First-principles data

[PET-OMat-S (machine-learned potential)] Ta-V-Co-Ni compound Ta2VCo2Ni in C2/m (remark: without LO-TO splitting): highest zone-center phonon frequency = 354 cm-1
[DFT (PBEsol)] C5Si2TaW2 in P3m1 (remark: without LO-TO splitting): highest zone-center phonon frequency = 766 cm-1
[MACE-MPA-0+D3(BJ) (machine-learned potential)] AlBiBrS4Sb in Cm, biaxial ε∥ = -0.8%, (001) plane (remark: without LO-TO splitting): highest zone-center phonon frequency = 355 cm-1
[Stillinger-Weber (force field)] Cd3HgS2Se2 in R3m, biaxial ε∥ = +3%, (10-10) plane (remark: without LO-TO splitting): highest zone-center phonon frequency = 349 cm-1
[r2SCAN meta-GGA] carborundum in Imm2 (remark: without LO-TO splitting): highest zone-center phonon frequency = 909 cm-1; vs experimental value: SiC (3-layer polytype, F-43m): highest zone-centre phonon 795 cm⁻¹ (Raman)
[r²SCAN+D3(BJ)] Mo2SSe7W2 in Cm, -1.5% [001] uniaxial strain, lateral dimensions fixed (remark: without LO-TO splitting): highest zone-center phonon frequency = 416 cm-1
[r²SCAN+D3(BJ)] B2BrI5 in Pm, P = 6 GPa (remark: without LO-TO splitting): highest zone-center phonon frequency = 768 cm-1
[rVV10] Se4Te2W3 in P-3m1, same cell size and shape as Zr3Se4Te2 (remark: without LO-TO splitting): highest zone-center phonon frequency = 185 cm-1
[r2SCAN meta-GGA] NaLaVO4 (sodium lanthanum vanadium oxide) in P4/nmm, -2.25% uniaxial deformation along [001] (remark: not the ground state; without LO-TO splitting): highest zone-center phonon frequency = 971 cm-1
[r2SCAN meta-GGA] C5NbSi4 in I-4 (remark: without LO-TO splitting): highest zone-center phonon frequency = 791 cm-1
[HSE06 hybrid DFT] Zr2TaNbO8F2 in P2, +1.5% biaxial strain in the (001) plane (remark: without LO-TO splitting): highest zone-center phonon frequency = 920 cm-1
[HSE06 hybrid DFT] Na3InI2Cl4 in P-1, +2% biaxial strain in the (001) plane (remark: without LO-TO splitting): highest zone-center phonon frequency = 219 cm-1
[DFT (PBEsol)] MgGa4O7 (magnesium gallium oxide) in C2/c (remark: without LO-TO splitting): highest zone-center phonon frequency = 772 cm-1
[MACE-MPA-0 (machine-learned potential)] RbKAuAs (rubidium potassium gold arsenide) in Ama2 (remark: without LO-TO splitting): highest zone-center phonon frequency = 202 cm-1
[HSE06 hybrid DFT] As2B3InSb2 in P-4m2 (remark: without LO-TO splitting): highest zone-center phonon frequency = 630 cm-1
[MACE-MPA-0+D3(BJ) (machine-learned potential)] BeZn3O4 in P-4m2 (remark: without LO-TO splitting): highest zone-center phonon frequency = 745 cm-1
[r2SCAN meta-GGA] Cr-Pd-Ni compound CrPdNi4 in F-43m (remark: not the ground state; without LO-TO splitting): highest zone-center phonon frequency = 374 cm-1
[rVV10] Al2Li2SeTe3 in P3m1 (remark: without LO-TO splitting): highest zone-center phonon frequency = 327 cm-1
[EAM (force field)] Pt-Mg compound Pt7Mg in Fm-3m (remark: without LO-TO splitting): highest zone-center phonon frequency = 407 cm-1
[DFT (PBEsol)] Ni2ScGe2 (nickel scandium germanide) in I4/mmm (remark: without LO-TO splitting): highest zone-center phonon frequency = 286 cm-1
[PET-MAD-S 1.6+D3(BJ) (machine-learned potential)] AlAsSeSi in P3m1 (remark: without LO-TO splitting): highest zone-center phonon frequency = 492 cm-1
[DFT (PBEsol)] LaCuZnGa2 in I-4m2 (remark: without LO-TO splitting): highest zone-center phonon frequency = 215 cm-1
[HSE06 hybrid DFT] Ta-W-Mn compound Ta2W3Mn in R-3m, same cell size and shape as Ta2V3Mn (remark: without LO-TO splitting): highest zone-center phonon frequency = 395 cm-1
[r2SCAN meta-GGA] NaTlIn2Cl4 (sodium thallium indium chloride) in P2/m (remark: without LO-TO splitting): highest zone-center phonon frequency = 171 cm-1